* In$_{3}$Ga$_{2}$P$_{2}$As$_{3}$ (space group R3m), (11$\bar{2}$0) surface, film thickness 6.2 Å: PBEsol E$_{vac}$ − E$_{VBM}$ 5.09 eV
* CsCNS (space group Pnma), (100) surface, film thickness 7.9 Å: r2SCAN surface formation energy 0.13 J m⁻²
* orthorhombic barium dichloride: PBE0@PBE theoretical smallest direct gap 7.100 eV
* Y$_{2}$TaNbO$_{8}$ (space group P$\bar{1}$): PBE ΔH$_{f}$ -3.19 eV atom⁻¹
* Ag2CuSn (space group P21/m), (010) surface, 6.9 Å film: PBEsol (remark: doubtful) DOS within ~0.2 eV of E$_{F}$ 0.331 states/eV per atom
* CoNiGeSi (space group P2$_{1}$), (100) surface, film thickness 4.6 Å: r2SCAN+rVV10 work function 4.73 eV
* YRu$_{3}$B$_{2}$ (space group P6/mmm): PBE volume per atom 13.2 Å³/atom; vs measured: volume = 13.13 Å³/atom (diffraction)
* platinum(IV) sulfide (PtS$_{2}$) (space group P$\bar{3}$m1), two-dimensional crystal, 2-layer: PBE+D3(BJ) theoretical smallest direct gap 1.187 eV
* trirutile-type magnesium ditantalate, neutral Mg-site vacancy, 36-atom simulation cell: PBEsol (remark: doubtful: the moment doesn't fit the electron count, so bands are partly filled on this k-mesh) theoretical widest gap in the density of states around E$_{F}$ 3.021 eV, theoretical HOMO-LUMO gap 0.000 eV; vs measured: MgTa2O6 (P42/mnm): optical gap = 4.28 eV (at an unstated temperature, from the absorption edge in transmission, on a single crystal)
* InGa2Al2SbAs4 (space group Cm): LDA hole effective mass m$_{h}$* harmonically averaged over directions 0.106 m_e, energy of mixing ΔE$_{mix}$ (reference states: InGa$_{2}$Al$_{2}$Sb$_{5}$ and InGa$_{2}$Al$_{2}$As$_{5}$, both in space group Cm) 14.05 meV/atom
* HfSn2Se6 (space group C2/m), sheet, 2 layers: PBEsol theoretical smallest direct gap 0.743 eV
* K2RbCl3 (space group I4/mmm), S substituting for Cl (next to 2 K and 4 Rb), 1 in 15: HSE06 theoretical widest gap in the density of states around E$_{F}$ 3.170 eV, theoretical HOMO-LUMO gap 1.904 eV, net μ$_{spin}$ per cell 1 μ_B, maximum spin magnetic moment on a single atom 0.791 μ_B
* Sc2In2AlN5 (space group Imm2), (010) surface, 4.5 Å film: optB88-vdW E$_{vac}$ − E$_{VBM}$ 4.50 eV
* InGaPAs (space group Cm): PBEsol average distance between As and its 4 nearest neighbours 2.538 Å
* NiAs-type titanium(II) sulfide, (10$\bar{1}$0) surface, film thickness 8.3 Å: PBE DOS within ~0.2 eV of E$_{F}$ 1.119 states/eV per atom
* zinc-blende indium(III) arsenide (space group F$\bar{4}$3m): HSE06 theoretical band gap 0.20 eV; vs measured: band gap = 0.36 eV (zinc blende)
* In2ScGa2AlN6 (space group Cm): RPBE (remark: doubtful: it includes the strain energy of another functional's geometry) energy of mixing ΔE$_{mix}$ (reference states: In$_{2}$Ga$_{3}$AlN$_{6}$ and In$_{2}$Sc$_{3}$AlN$_{6}$, both in space group Cm) 13.27 meV/atom
* diamond-cubic germanium, (001) surface, H-terminated 8.5 Å slab: PBEsol E$_{vac}$ − E$_{VBM}$ 4.80 eV
* MgZnO$_{2}$ (space group R3m), (11$\bar{2}$0) surface, film thickness 9.8 Å: PBE0@PBE theoretical band gap 4.30 eV; vs measured: MgZnO2 (alloy, P63mc): band gap = 4.5 eV (film)
* Al$_{2}$GeSiO$_{7}$ (space group Cm), (010) surface, film thickness 11.8 Å: PBEsol surface formation energy 1.75 J m⁻²
* InAlAsSb (space group P3m1): PBEsol (remark: doubtful: the gap is so narrow that the bands may be crossed or inverted) theoretical smallest direct gap 0.025 eV
* γ-TiCu (space group P4/nmm), (001) surface, 5.8 Å film: LDA work function 4.33 eV
* PbSnO$_{2}$ (space group Imma), two-dimensional crystal, 2-layer: rev-vdW-DF2 E$_{vac}$ − E$_{VBM}$ 4.48 eV
* face-centered cubic platinum: MS2 DOS within ~0.4 eV of E$_{F}$ 1.514 states/eV per atom
* Al2CO (space group P-6m2), (11-20) surface, 6.9 Å film: HSE06@PBE E$_{vac}$ − E$_{VBM}$ 5.88 eV
* LaYO3 (space group C2/m), (001) surface, 22.9 Å film: LDA theoretical smallest direct gap 3.669 eV
* Zn$_{2}$Al$_{3}$ (space group P$\bar{1}$): PBEsol DOS within ~0.4 eV of E$_{F}$ 0.348 states/eV per atom
* MoPb2 (space group P6222), (0001) surface, 7.6 Å film: PBE work function 4.20 eV
* In2PAs (space group P213), (001) surface, 3.7 Å film: r2SCAN theoretical smallest direct gap 2.253 eV
* bismuth(III) telluride (Bi$_{2}$Te$_{3}$), two-dimensional crystal: r2SCAN theoretical widest gap in the density of states around E$_{F}$ 1.244 eV, theoretical HOMO-LUMO gap 1.244 eV
* MgZnIn$_{4}$S$_{8}$ (space group F$\bar{4}$3m): PBE (remark: doubtful) hole effective mass m$_{h}$* harmonically averaged over directions 1.141 m_e
* BaSrO2 (space group P4/mmm), (110) surface, 8.2 Å film: PBE+rVV10L (remark: doubtful: it includes the strain energy of another functional's geometry) surface formation energy 0.50 J m⁻²